Computed values

- Ba2Zr2Si3O12 in P213, (110) surface: DFT-r2SCAN valence band maximum below the vacuum level 6.66 eV
- tetragonal Sr2ZnMoO6: DFT-HSE06 HSE06 conduction-band complexity factor 2.5, me* (HSE06, lightest direction) 1.28 mₑ, HSE06 electron effective mass along the heaviest direction 2.31 mₑ, minimum same-k energy spacing from the lowest conduction band to the next near the conduction band minimum in HSE06 0.49 eV, assured electron Fermi-surface complexity factor Nv*K* at the HSE06 level 2.5, assured electron DOS mass mde calculated with the HSE06 hybrid functional 3.31 mₑ
- Cu2HgSiTe2Se2 in Fmm2, No. 42: r2SCAN+rVV10 atomic volume 24.9 Å3/atom
- Zr6N5 in C2/m, No. 12: DFT-PBEsol crystallographic density Dx 7.22 g cm⁻³, energy relative to competing phases -4 meV/atom, total DOS at the Fermi energy 0.38 per eV per atom
- Sr3Sc2O6 in I4/mmm, No. 139: r2SCAN+rVV10, averaged at 300 K average hole effective mass 1.33 mₑ
- Cu3Au2 in P4/m: DFT-r2SCAN net spin moment 0.00 Bohr magnetons per atom
- BeSiSb2 in P-4m2, No. 115: r2SCAN+rVV10 atomic volume 24.3 Å3/atom
- RbAgHfTe3 in P2_1/m, No. 11: r2SCAN+rVV10 crystallographic density Dx 6.56 g cm⁻³, energy relative to competing phases -15 meV/atom, cohesive energy per atom 3.93 eV/atom
- CdZn2Se3 in Cc, (010) surface: RPBE (remark: relaxed again to a volume 9% larger than its try's) ΔE_H (RPBE) 1.43 eV
- double perovskite Ba2YbTaO6: r2SCAN+rVV10 (remark: the magnetic order is undecided) maximum magnetic moment on an individual atom 0.94 μB, saturation magnetization 0.08 T, energy by which FM order is favored over the best competing order 0.0 meV per magnetic atom
- BiScTe3 in R3m, No. 160: r2SCANh net spin moment 0.00 Bohr magnetons per atom
- epsilon-vanadyl phosphate in Cc, No. 9: DFT-r2SCAN atomic volume 11.7 Å3/atom [lab value: VO(PO4) (Pnma): volume = 11.87 Å³/atom (diffraction)]
- MgCd2ZnO4 in Imma, No. 74: r2SCAN+rVV10 formation energy -1.76 eV/atom
- Ba5Co5O14 in P-3m1, No. 164, (10-10)-oriented surface: RPBE ΔE_H (RPBE) -1.44 eV, adsorption energy of CH3 calculated with the RPBE functional -0.05 eV, RPBE ΔΔE_ads (H − CH3) -1.39 eV
- TlNi3S3 in R-3: r2SCAN+rVV10 shear modulus G 23 GPa, elastic modulus 60 GPa
- Sc2Mg2Ni in I4/mmm, (105) surface, no spin: r2SCAN+rVV10 specific surface energy 1.18 J m-2
- Pd4Zn in R-3m, No. 166: DFT-r2SCAN (remark: the magnetic order is undecided) net spin moment 0.12 Bohr magnetons per atom
- PbLu2O2 in I4/mmm, (001) surface: DFT-r2SCAN specific surface energy 1.29 J m-2
- LaPtSi in P2_13, No. 198: DFT-r2SCAN shear modulus G 28 GPa, elastic modulus 79 GPa
- Na3Mn5Ge6O20 in P-1: r2SCAN+U formation energy -2.02 eV/atom
- PbCu2CdSe3S in Cm: DFT-r2SCAN crystallographic density Dx 6.06 g cm⁻³, energy relative to competing phases 91 meV/atom, cohesive energy per atom 3.17 eV/atom, total DOS at the Fermi energy 0.20 per eV per atom
- LaYO2(O2) in Cm, No. 8: r2SCAN+rVV10 crystallographic density Dx 5.77 g cm⁻³, energy relative to competing phases 27 meV/atom, cohesive energy per atom 6.55 eV/atom
- Ho2MgTe4 in Fd-3m, No. 227: DFT-r2SCAN formation energy -1.49 eV/atom
- Ta2NiP in P2_1/m, No. 11: RPBE (remark: −0.93 eV and −0.82 eV on other faces) ΔE_H (RPBE) -0.64 eV